Calculations on Ti5GeSb2 in #140 with r2SCAN yield a bulk modulus of 130 GPa.
Calculations on BiPt6O8 in #200 with r2SCAN yield a net magnetic moment of 0.0 μB per atom.
Calculations on CuGaP in #194 with r²SCAN+rVV10 yield a net magnetic moment of 0.0 μB per atom.
With r²SCAN+rVV10, we obtain for Ni4P3 in P4/mmm (no spin) a formation energy of -0.5 eV per atom.
Calculations on VAu5BeSb3 in #12 with r²SCAN+rVV10 yield a volume of 20 Å³ per atom.
Calculations on the (01-12) surface of Sc2Fe9Ga4Si2 in R-3m with r2SCAN yield a surface energy of 1.9 J/m².
With a learned potential, on a structure that the potential relaxed and DFT didn't, we obtain for TiNbWAu in #129 a volume by a learned potential, on a structure that it relaxed and DFT didn't of 16.59 Å³ per atom, a formation energy by a learned potential, on a structure that it relaxed and DFT didn't of -0.159 eV per atom and an energy above rivals by a learned potential, on a structure that it relaxed and DFT didn't of 90 meV per atom.
With a fit to the RPA's screening (on r²SCAN's bands), we obtain for MgGeO3 in #194 an inverse range of the screening of 1.44 Å⁻¹.
With r²SCAN+rVV10, we obtain for Hg3(BH4)2Te2 in #199 a formation energy of 0.0 eV per atom.
Calculations on LiTi2(PO4)3 in #167 with r2SCAN yield a volume of 12 Å³ per atom. In experiments on it, the volume is 12.11 Å³/atom (diffraction).
Calculations on PtCrO2 in #166 with r²SCAN+U yield a density of 10.38 g/cm³ and a states at Fermi level of 0.103 per eV per atom.
Calculations on PtSn3O5 in #164 with r²SCAN+rVV10 yield a formation energy of -1.4 eV per atom.
Calculations on VW4Si3 in #140 with r2SCAN yield a formation energy of -0.3 eV per atom.
Calculations on the (01-18) surface of U4Co3Ni in #160 with r2SCAN yield a surface energy of 2.0 J/m².
Calculations on MnMo3N2 in #44 with r2SCAN yield a shear modulus of 121 GPa and a Young's modulus of 314 GPa.
With r2SCAN, we obtain for Gd2TaO5 in #8 a density of 8.53 g/cm³, an energy above competing phases of 92 meV/atom and a cohesive energy of 7.21 eV/atom.
With r²SCAN+DMFT at 600 K with a fixed double counting, we obtain for Pd6Se in Pnma a magnetic ions' share of the states at the poorer edge of the gap by DMFT, taken as 0 if there is no gap or a wide band sets it of 0.00 %.
With r2SCAN, we obtain for LiSc4AlSe8 in #216 a formation energy of -1.7 eV per atom.
Calculations on In2GePo in I-42d with r²SCAN+rVV10 yield a volume of 34 Å³ per atom.
With r²SCAN+U, we obtain for LiCuZnCrO4 in #10 a density of 5.55 g/cm³ and an energy above competing phases of 69 meV/atom.
Calculations on Mn6O6TeF6 in R-3 with r2SCAN yield a density of 4.96 g/cm³, an energy above competing phases of 86 meV/atom and a cohesive energy of 4.55 eV/atom.
With r2SCAN, we obtain for FeCo4 in #87 a bulk modulus of 202 GPa.
Calculations on SrMn3HfN5 in #63 with r2SCAN yield a largest atomic moment of 3.24 μB, a magnetisation of 0.00 T, a size of the spin polarisation at Fermi level of 0.00 % and a lead of parallel spins over the best other order of -170 meV per magnetic atom.
With DFT (r²SCAN), we obtain for Sr2VO4 in #139 (start: r²SCAN) a band gap of the r2SCAN run from which G0W0 starts of 0.43 eV.